Compound, Space group, Case, Functional, Result, experiment
intermetallic CoNi2Cu2, "R3m, rhombohedral", (0001)-plane biaxial strain: +0.5%, SevenNet-l3i5 (machine-learned potential), "E_strain 0.627 meV atom⁻¹; average in-plane normal stress (+ tensile, − compressive) 1.756 GPa", -
titanium monosilicide (TiSi), "Cmmm, orthorhombic", (001)-plane biaxial strain: -1.5%, DFT-LDA, lowest ω_opt(Γ) (< 0 if imaginary) 151.3 1/cm, -
barium zinc chromium oxide Ba3ZnCrO6, "R-3c, rhombohedral", -, r2SCAN meta-GGA, maximum local spin moment 2.080 μB, -
stannite copper cadmium tin selenide, "I-42m, tetragonal", "ε = +3% along [110], all other strain components zero", r²SCAN+D3(BJ), calculated band gap 0.0 eV, unstrained Cu2CdSnSe4 (I-42m): band gap 0.96 eV
CGeSi, "Imma, orthorhombic", -, DFT (PBEsol), ρ 4.255 g/cm3; mean nearest-neighbour distance 2.027 Å; lattice parameter a 3.138 Å; b 3.711 Å; lattice parameter c 15.12 Å; average distance from the C site to its 4 nearest neighbors 1.937 Å, -
Cd8Se5Te3, P3m1, -1% biaxial strain in the (0001) plane, PET-OMat-S (machine-learned potential), volume 32 A^3/atom, -
lead strontium niobium oxide PbSrNb2O6, "P4/mmm, tetragonal", (001)-plane biaxial strain: -2.4%, r2SCAN meta-GGA, "density of states within about 0.2 eV of the Fermi energy 0.281 states/eV per atom; average in-plane normal stress (+ tensile, − compressive) -10.84 GPa", -
lanthanum lutetium zirconium oxide LaLuZr2O7, "Imma, orthorhombic", -, DFT (PBEsol), volume 13 A^3/atom, -